{"compound": "4H-tin disulfide", "system": "Cr replacing Sn (CrSn), 1 in 8", "method": "DFT-HSE06", "calculated largest Eg near the Fermi energy [eV]": 1.086, "calculated energy gap between occupied and unoccupied states [eV]": 0.000, "largest local magnetic moment (spin contribution) [μB]": 2.971, "measured": "undoped SnS2 (4-layer polytype, P63mc): band gap = 2.22 eV (optical absorption)"}
{"compound": "monoclinic tungsten aluminum oxide (WAlO4)", "space_group": "C2/m", "system": "Se replacing O (SeO) (site 3 of 3), 1 in 24", "method": "DFT-HSE06", "calculated largest Eg near the Fermi energy [eV]": 2.015, "calculated energy gap between occupied and unoccupied states [eV]": 2.015}
{"compound": "MnC4N6", "space_group": "P42/mnm", "system": "B substituting for C, 12.5% B", "method": "PBEsol+U", "remark": "not the ground state", "calculated largest Eg near the Fermi energy [eV]": 1.517, "calculated energy gap between occupied and unoccupied states [eV]": 1.517}
{"compound": "monoclinic magnesium tin oxide (Mg3Sn5O8)", "space_group": "Pm", "system": "neutral O vacancy (VO) (site 4 of 8), 32-atom cell", "method": "HSE06+D3(BJ)", "calculated largest Eg near the Fermi energy [eV]": 0.939, "calculated energy gap between occupied and unoccupied states [eV]": 0.939}
{"compound": "h-yttrium indium oxide", "system": "Nb replacing In (NbIn), 1 in 6", "method": "B1WC", "calculated largest Eg near the Fermi energy [eV]": 1.983, "calculated energy gap between occupied and unoccupied states [eV]": 1.407, "measured": "undoped YInO3 (P63cm): band gap = 3.8 eV (powder, diffuse reflectance edge)"}
{"compound": "CdZn3Sn2O8", "space_group": "R-3m", "system": "neutral Li interstitial, 28-atom cell", "method": "DFT-HSE06", "calculated largest Eg near the Fermi energy [eV]": 1.585, "calculated energy gap between occupied and unoccupied states [eV]": 0.000}
{"compound": "monoclinic SnGe3SeTe3", "space_group": "Pm", "system": "neutral Se on the Te site (SeTe) (site 1 of 3), 32-atom cell", "method": "SG4", "calculated largest Eg near the Fermi energy [eV]": 0.278, "calculated energy gap between occupied and unoccupied states [eV]": 0.278}
{"compound": "Chevrel-phase Mo3Se4", "method": "DFT-HSE06", "calculated largest Eg near the Fermi energy [eV]": 1.494, "calculated energy gap between occupied and unoccupied states [eV]": 0.165, "measured": "band gap = 0 eV (Chevrel phase, a metal, no gap)"}
{"compound": "hexagonal mercury(II) oxide", "method": "DD-RSH-CAM", "calculated largest Eg near the Fermi energy [eV]": 3.313, "calculated energy gap between occupied and unoccupied states [eV]": 3.313, "measured": "HgO (montroydite, Pnma): band gap = 1.9 eV"}
{"compound": "rhombohedral cadmium zinc telluride (Cd2Zn5Te7)", "space_group": "R3m", "system": "Tl replacing Cd (TlCd) (site 1 of 2), 1 in 6", "method": "r²SCAN+rVV10", "calculated largest Eg near the Fermi energy [eV]": 0.689, "calculated energy gap between occupied and unoccupied states [eV]": 0.000}
{"compound": "triclinic Ga2TeSe", "space_group": "P-1", "system": "neutral Se on the Ga site (SeGa) (site 4 of 4), 32-atom cell", "method": "r²SCANh", "calculated largest Eg near the Fermi energy [eV]": 0.893, "calculated energy gap between occupied and unoccupied states [eV]": 0.893, "cell spin magnetic moment [μB]": 1, "largest local magnetic moment (spin contribution) [μB]": 0.390, "measured": "GaTe0.5Se0.5 (alloy, monoclinic, C2/m): band gap = 1.8 eV (nanostructure, photoluminescence)"}
{"compound": "LiNbO3-type magnesium titanate", "system": "H replacing O (HO), 1 in 24", "method": "DFT-HSE06", "calculated largest Eg near the Fermi energy [eV]": 2.960, "calculated energy gap between occupied and unoccupied states [eV]": 1.911, "cell spin magnetic moment [μB]": 1, "largest local magnetic moment (spin contribution) [μB]": 0.689, "measured": "undoped MgTiO3 (R-3): band gap = 3.7 eV (298 K)"}
{"compound": "tetragonal silver indium sulfide", "system": "Re replacing In (ReIn), 1 in 8", "method": "rev-vdW-DF2", "calculated largest Eg near the Fermi energy [eV]": 0.641, "calculated energy gap between occupied and unoccupied states [eV]": 0.000, "measured": "undoped AgInS2 (chalcopyrite, I-42d): band gap = 1.9 eV"}
{"compound": "chalcopyrite copper aluminum ditelluride", "method": "DFT-HSE06", "calculated largest Eg near the Fermi energy [eV]": 2.179, "calculated energy gap between occupied and unoccupied states [eV]": 2.179, "measured": "band gap = 2.06 eV"}
{"compound": "rhombohedral GeBi2Te4", "space_group": "R-3m", "method": "SCAN+rVV10", "calculated largest Eg near the Fermi energy [eV]": 0.487, "calculated energy gap between occupied and unoccupied states [eV]": 0.487, "measured": "band gap = 0.23 eV"}
{"compound": "monoclinic HgC4N2H4Br2", "space_group": "C2/m", "system": "neutral N vacancy (VN), 26-atom cell", "method": "HSE06+D3(BJ)", "calculated largest Eg near the Fermi energy [eV]": 1.762, "calculated energy gap between occupied and unoccupied states [eV]": 1.634, "cell spin magnetic moment [μB]": 1, "largest local magnetic moment (spin contribution) [μB]": 0.255}
{"compound": "monoclinic AgGeTaO5", "space_group": "C2/c", "system": "neutral H at an interstitial site (H_i), 32-atom cell", "method": "r²SCAN+rVV10", "calculated largest Eg near the Fermi energy [eV]": 2.592, "calculated energy gap between occupied and unoccupied states [eV]": 0.000}
{"compound": "hexagonal gadolinium indate", "system": "Zn replacing In (ZnIn), 1 in 6", "method": "DFT-r2SCAN", "calculated largest Eg near the Fermi energy [eV]": 2.252, "calculated energy gap between occupied and unoccupied states [eV]": 0.245}
{"compound": "kesterite copper zinc germanium sulfide", "method": "DD-r²SCANH", "calculated largest Eg near the Fermi energy [eV]": 1.887, "calculated energy gap between occupied and unoccupied states [eV]": 1.887, "measured": "band gap = 2.25 eV (single crystal, spectroscopic ellipsometry at room temperature)"}
{"compound": "rhombohedral TlCoB2O6", "space_group": "R-3", "system": "Mn replacing Co (MnCo), 1 in 4", "method": "DFT-PBEsol", "remark": "doubtful: the cells may be in different spin or electronic states, so their differences needn't come from the stated change", "calculated largest Eg near the Fermi energy [eV]": 0.415, "calculated energy gap between occupied and unoccupied states [eV]": 0.000}
{"compound": "ferroelectric lithium niobate", "space_group": "R3c", "system": "Pb replacing Nb (PbNb), 1 in 8", "method": "DFT-r2SCAN", "calculated largest Eg near the Fermi energy [eV]": 2.878, "calculated energy gap between occupied and unoccupied states [eV]": 0.000, "measured": "undoped LiNbO3 (R3c): band gap = 4.0 eV (approximate)"}
{"compound": "rocksaline MgMoN2", "system": "W replacing Mo (WMo), 1 in 8", "method": "DD-RSH-CAM", "calculated largest Eg near the Fermi energy [eV]": 1.261, "calculated energy gap between occupied and unoccupied states [eV]": 1.261}
{"compound": "orthorhombic FeAs2O", "space_group": "Pmc21", "method": "evGW0@r²SCAN", "remark": "doubtful: the step to a band edge, which was taken from another method's bands, may not hold here", "calculated largest Eg near the Fermi energy [eV]": 0.745}
{"compound": "monoclinic Pb6SnSe4Te3", "space_group": "Cm", "system": "neutral Te vacancy (VTe) (site 3 of 3), 42-atom cell", "method": "DFT-HSE06", "calculated largest Eg near the Fermi energy [eV]": 0.366, "calculated energy gap between occupied and unoccupied states [eV]": 0.366}